Computed values

formula, space group, system, functional, remark, max. atomic spin moment m_s [Bohr magnetons], experimental value
AuUCsS3, Cmcm, -, DFT (r2SCAN), doubtful: the cell isn't fully relaxed, 2.060, -
Ba2VO3H, Immm, at 6 GPa, DFT-PBEsol, doubtful: it relaxed to a cell whose proportions differ from the given one's by over 8%, 1.216, -
Gd2Sn2O7, C2/m, -, hybrid DFT (HSE06), -, 6.844, "Gd2Sn2O7 (pyrochlore, Fd-3m): ordered moment = 6 μB (for Gd, 0.1 K, powder neutron diffraction)"
PtFeBa2N, P4/mmm, at 4 GPa, DFT (r2SCAN), "doubtful: differences from other cells or methods may come from unequal k-meshes, smearings or other settings", 2.364, -
CuS2C2O6F6, P-1, "[010] axis strained by -1.5%, remaining dimensions unchanged", HSE06+D3(BJ), -, 0.814, -
Fe2RuSr3O9, P-3m1, "+1% (11-20) biaxial strain, out-of-plane dimension fixed", hybrid DFT (HSE06), -, 3.971, -
Ru2LuLaO6, R3, -, HSE03, -, 0.848, -
CrRbS2O8, P-3, -, LDA+U, -, 2.800, -
Sn2VHfS8, P3m1, "+1% (0001) biaxial strain, out-of-plane dimension fixed", HSE06+D3(BJ), -, 1.215, -
NiYKCl6, P312, -, hybrid DFT (HSE06), -, 1.617, -
FePt6Au, P4/mmm, -, SCAN, -, 3.502, -
VPbF6, R-3m, -, hybrid DFT (HSE06), -, 0.954, -